Simulation summary

Crystal; Space group; measured; Functional; Remark; K_0 [GPa]
MoIr₆Ga; P4/mmm; -; r2SCAN; -; 328
Fe₈Al₃; R3̄m; -; EAM (force field); -; 144
CrTi₂ZrN₄; R3m; -; r2SCAN; -; 270
Ta₂V₃Sn; P6₃/mmc; -; MACE-MPA-0 (machine-learned potential); -; 183
TaPtGe; P2₁/m; -; MACE-MPA-0 (machine-learned potential); -; 154
Au₅CuNi₃; Fmm2; -; EAM (force field); -; 143
Zr₆C₃N₂; C2/m; -; SevenNet-l3i5 (machine-learned potential); -; 187
Y₈Si₃Ge₅O₂₈; P1; -; SevenNet-0+D3(BJ) (machine-learned potential); -; 140
CaAu₂AgAl₂; P3̄m1; -; MACE-MPA-0 (machine-learned potential); -; 65
HfRuFeGa; F4̄3m; -; SevenNet-l3i5 (machine-learned potential); -; 144
Mn₂PAs; Pmn2₁; -; PBEsol; -; 176
Mg₂Cd₂Se₃Te; C2; -; PBEsol; -; 46
Y₆Rh₅Pd; Cmmm; -; PBEsol; -; 118
marcasite FeS2; Pnnm; bulk modulus = 146.5 GPa (powder, high-pressure X-ray diffraction); PBEsol; -; 173
LaTi2Zn9; R-3m; -; PET-OMat-S (machine-learned potential); -; 82
Co4Se4BrCl3; P1; -; rVV10; doubtful: it relaxed to a cell whose proportions differ from the given one's by over 8%; 40